InGa5Se4S2 [Cm], +2.4% biaxial strain in the (100) plane by PBE+D3 → hole mass (harmonic mean over directions) 0.231 m_e
NaAuC2N2 [R-3], P = 7.5 GPa by hybrid DFT (HSE06) → calculated smallest direct gap 0.971 eV
cuprite Cu2O, (110) biaxial strain, ε = -1.2% by rigid-ion Morse (force field) → volume 13 Å³/atom [observed: unstrained Cu2O (Pn-3m): volume = 12.97 Å³/atom (diffraction)]
BaCaGa2Bi2 [P2/m] by DFT (PBEsol) → shortest distance from Ba to its first shell of neighbours 3.658 Å, longest distance from Ba to its first shell of neighbours 3.719 Å
MoSSe [Cm], (100) biaxial strain, ε = -3.6% by GFN1-xTB (tight binding) → hole mass (harmonic mean over directions) 1.161 m_e
purple plague (AuAl2) by DFT (PBE) → volume 19 Å³/atom [observed: volume = 18.00 Å³/atom (diffraction)]
PbSnO2 [P4mm] by DFT-LDA → lowest optical phonon at the zone centre (negative if imaginary) 101.8 cm⁻¹
TaMoSe3Te, atomically thin sheet, biaxial strain ε_∥ = -1% by DFT (r2SCAN) → density of states within about 0.2 eV of the Fermi level 0.501 states/eV per atom, energy relative to the unstrained cell 3.024 meV/atom, mean in-plane stress, positive in tension -1.319 N/m
MgCu2HfO4 [P-6m2] by WC (remark: doubtful) → density of states within about 0.2 eV of the Fermi level 0.479 states/eV per atom
InBN2 [R3m] by MACE-MPA-0 (machine-learned potential) (remark: without LO-TO splitting) → highest zone-center phonon 1077 cm-1
Al4Se3Te3 [P2/m], (001) biaxial strain, ε = +1.5% by DFT-LDA → density of states within about 0.2 eV of the Fermi level 0.163 states/eV per atom
ZrTiInN [P-6m2] by MACE-MPA-0 (machine-learned potential) → volume 16 Å³/atom
InGa3Se2S2 [P3m1] by PBE+D3(BJ) → formation energy -0.6 eV/atom
MgZn3O4 [P3m1] by DFT (PBEsol) (remark: doubtful) → static dielectric constant 9
La2TiO5 [Pnma], +1.6% uniaxial strain along [100] by DFT (PBEsol) → energy relative to the unstrained cell 1.401 meV/atom, uniaxial stress, positive in tension 1.929 GPa
rock-salt LiCl, P = 3 GPa by DFT (PBE) → electron effective mass 0.43 m_e
VTa2C3 [P-3m1] by DFT (PBE) → formation energy -0.6 eV/atom
CoAg2Ni [Pmm2], P = 12 GPa by DFT (PBEsol) → magnetic moment 0.5 μB/atom
TiGeSi2O8 [P3m1] by DFT-LDA → calculated smallest direct gap 4.662 eV
Hf3Zr2O4N [R3m] by SevenNet-l3i5 (machine-learned potential) → shear modulus (Hill average) 50.71 GPa, Young's modulus (Hill average) 143.1 GPa, elastic constant C11 328.0 GPa, elastic constant C12 206.1 GPa, elastic constant C13 256.6 GPa, elastic constant C33 329.6 GPa
HfPd6Ge3Si3 [P-6m2] by DFT (PBEsol) → density of states within about 0.4 eV of the Fermi level 0.465 states/eV per atom
RbNaMgF4 [P4/mmm] by DFT (PBEsol) (remark: without LO-TO splitting) → highest zone-center phonon 519 cm-1
SbB5N6 [Amm2], in the AlB5N6 lattice by DFT-LDA → density of states within about 0.4 eV of the Fermi level 0.281 states/eV per atom
Li8SrCaB4O12 [P2/m] by DFT (PBE) → volume 11 Å³/atom